First-principles data

When double perovskite K$_2$LiAlH$_6$ (pressure: 4.5 GPa) is calculated with M06-2X, the computed band gap is 6.32 eV.

We ran DFT-HSE06 on intermetallic YPb$_2$ (Cmcm, No. 63) and found that its computed band gap is 0.00 eV.

We ran GW (G0W0 from r²SCAN) on the strontium telluride SrTe (P6$_3$/mmc, No. 194) ([11$\bar{2}$0] axis strained uniaxially by -2.4%) and found that its computed band gap is 3.08 eV. In the lab, unstrained SrTe (Fm-3m) shows a smallest direct gap of 3.6 eV (optical spectroscopy).

When Rb2MgZnSTe2 (Cm) is calculated with rSCAN, the computed band gap is 2.54 eV.